Simulation summary

Calculations on Al1 B3 N4 (space group Pmm2) (P = 4.5 GPa) with B3PW91 yield a computed band gap E_g of 4.0 eV. With PBE+D3(BJ), we obtain for Ga2TeSe (space group R3m) a computed band gap E_g of 0.3 eV. Measurements on GaTe0.5Se0.5 (alloy, monoclinic, C2/m) find a band gap of 1.8 eV (nanostructure, photoluminescence). With GGA-PBEsol, we obtain for CoPt2Ni9 intermetallic (space group P4/mmm) a computed band gap E_g of 0.0 eV. Calculations on C1 Hf1 N5 V5 (space group P3m1) ((0001) plane strained biaxially by -3.6%, remaining dimensions unchanged) with LAK yield a computed band gap E_g of 0.0 eV.